Calculated properties

## monoclinic ordered Hf0.5Ti0.5NbN2 (P2/m, #10)
PBE results
remark: doubtful: it includes the strain energy of another functional's geometry
formation enthalpy: -1.3 eV/atom

## tetragonal Pb2MgMoO6 (I4/m, #87), -3% (001) biaxial strain
PBE results
electron effective mass m*: 1.11 m₀

## PtPdAuCd (P2/m), +3% biaxial strain in the (001) plane
WC results
theoretical electronic band gap: 0.0 eV

## sulvanite-type copper niobium sulfide
AM05+U results
electron effective mass m*: 1.16 m₀

## hcp indium metal, hcp (A3) input geometry
PBEsol results
average volume per atom: 26 Å³/atom
measured: In (I4/mmm): volume = 25.49 Å³/atom (diffraction)

## tetragonal ZrOS (P4/nmm), +2% biaxial strain in the (001) plane
r2SCAN results
average volume per atom: 14 Å³/atom
measured: unstrained ZrOS (P213): volume = 15.40 Å³/atom (diffraction)

## cubic BaMgGe (F-43m, #216)
r2SCAN results
average volume per atom: 33 Å³/atom
measured: BaMgGe (P4/nmm): volume = 28.42 Å³/atom (diffraction)

## hexagonal HfC (hafnium monocarbide) (P-6m2, #187)
LDA results
remark: doubtful: it includes the strain energy of another functional's geometry
energy difference ΔE with respect to the P63mc phase: 135.8 meV/atom